C2GeSi7 (space group Imm2) | PBEsol | compression modulus: 117 GPa
GaAl3P3Sb (space group Amm2) | PBEsol | compression modulus: 74 GPa
NbAgCo4 (space group F-43m) | PBEsol | compression modulus: 222 GPa
ScAsO4 (space group Pbcn) | SevenNet-0 (machine-learned potential) | compression modulus: 141 GPa
LaVO4 (space group Pban) | r2SCAN | compression modulus: 131 GPa [observed: LaVO4 (P21/c): bulk modulus = 106 GPa (equation of state)]
Hf4CN (space group I-4m2) | PBEsol | compression modulus: 180 GPa
Hg2SnSiAs4 (space group I-42m) | PBEsol | compression modulus: 60 GPa
ZnInAl3 (space group Cm) | r2SCAN | compression modulus: 62 GPa
InAlGaP2Sb (space group Cm) | PET-OMat-S (machine-learned potential) | compression modulus: 56 GPa
CaGeF6 (space group R-3) | PET-MAD-S 1.6 (machine-learned potential) | compression modulus: 14 GPa
Sr3TaN3 (space group Cmcm) | MACE-MPA-0 (machine-learned potential) | compression modulus: 67 GPa
BaCd2Sb (space group P4mm) | PBEsol | compression modulus: 34 GPa